DFT results

At the r²SCAN level, hexagonal Rb3Sb in P63/mmc shows an average volume per atom of 49.4 Å^3/atom.
Experimentally, CsH (Fm-3m) has a volume of 32.40 Å³/atom (diffraction). According to r²SCAN, B1 cesium hydride has an average volume per atom of 32.5 Å^3/atom.
According to r²SCAN, CuAl3 in P4/mmm, No. 123 has an average volume per atom of 14.6 Å^3/atom.
As measured, Bi2Se3 (Pnma) has a volume of 28.11 Å³/atom (diffraction). At the PET-OMat-S+D3(BJ) (machine-learned potential) level, bismuth selenide in Pnma, No. 62 shows an average volume per atom of 27.3 Å^3/atom.
According to MACE-MPA-0 (machine-learned potential), ordered In0.5Ga0.5N in P3m1, No. 156 (under uniaxial strain of -0.5% in the [11-20] direction) has an average volume per atom of 13.8 Å^3/atom.
Experiment gives unstrained ScAlO3 (Pnma) a volume of 9.30 Å³/atom (283 K, diffraction). According to PET-OMAD-S+D3(BJ) (machine-learned potential), scandium aluminate in R32, No. 155 (under uniaxial strain of +2% in the [0001] direction) has an average volume per atom of 10.0 Å^3/atom.
At the GGA-PBEsol level, ordered Mg0.4Hg0.6S0.8Se0.2 in R3m, No. 160 shows an average volume per atom of 25.3 Å^3/atom.
At the PET-OMat-S (machine-learned potential) level, ordered Sn0.25Si0.25Ge0.5 in P3m1, No. 156 (biaxially strained by -1.5% in the (0001) plane) shows an average volume per atom of 25.2 Å^3/atom.
According to CHGNet 0.3.0+D3(BJ) (machine-learned potential), ordered AlTe0.5Se0.25S0.25 in P3m1, No. 156 (biaxially strained by +3% in the (0001) plane) has an average volume per atom of 26.2 Å^3/atom.
At the RPBE+U level, Zn2TiSnO6 in C2/m, No. 12 shows an average volume per atom of 13.0 Å^3/atom.
According to SevenNet-0 (machine-learned potential), Nb4AsP3 in C2 (+1.6% biaxial strain in the (001) plane) has an average volume per atom of 17.0 Å^3/atom.
Experiment gives unstrained MnBiS2Cl (Pnma) a volume of 22.68 Å³/atom (diffraction). At the GGA-PBEsol level, MnBiS2Cl in C2/m, No. 12 (biaxially strained by +1% in the (001) plane) shows an average volume per atom of 21.8 Å^3/atom.
According to GGA-PBEsol, SnC in Fm-3m has an average volume per atom of 13.3 Å^3/atom.
According to rigid-ion Morse (force field), ordered SrTi0.5Zr0.5O3 in P4/mmm, No. 123 has an average volume per atom of 13.3 Å^3/atom.
Experimentally, unstrained InN (P63mc) has a volume of 15.39 Å³/atom (diffraction). According to GGA-PBEsol, indium nitride (biaxially strained by -1.5% in the (11-20) plane) has an average volume per atom of 15.3 Å^3/atom.
According to rev-vdW-DF2, In2PCl in P-6m2, No. 187 (at a pressure of 8 GPa) has an average volume per atom of 21.1 Å^3/atom.
According to LDA, Ge2ZrSnO6 in R3m, No. 160 (at a pressure of 9 GPa) has an average volume per atom of 12.6 Å^3/atom.
At the MACE-MPA-0 (machine-learned potential) level, MgCd2S2Se in P3m1 (-1.6% biaxial strain in the (11-20) plane) shows an average volume per atom of 26.1 Å^3/atom.
At the GGA-PBEsol level, SiCO4 in P2_1, No. 4 (biaxially strained by -1.2% in the (001) plane) shows an average volume per atom of 9.7 Å^3/atom.
According to PET-OMat-S (machine-learned potential), TaCrC2 in R-3m, No. 166 has an average volume per atom of 10.1 Å^3/atom.
At the PET-OMAD-S (machine-learned potential) level, HfSnO4 in Cmmm, No. 65 (under uniaxial strain of +2.4% in the [100] direction) shows an average volume per atom of 12.5 Å^3/atom.
According to rev-vdW-DF2, CsAu2Cl3 in Cmcm, No. 63 (remark: doubtful: it relaxed to a cell whose proportions differ from the given one's by over 8%) has an average volume per atom of 29.5 Å^3/atom.
In the lab, Zr (P63/mmc) shows a volume of 23.28 Å³/atom (diffraction). According to LDA, alpha-zirconium in P6_3/mmc, No. 194 has an average volume per atom of 21.6 Å^3/atom.
At the GGA-PBE level, K2Na2OCl2 in I4/mmm shows an average volume per atom of 27.8 Å^3/atom.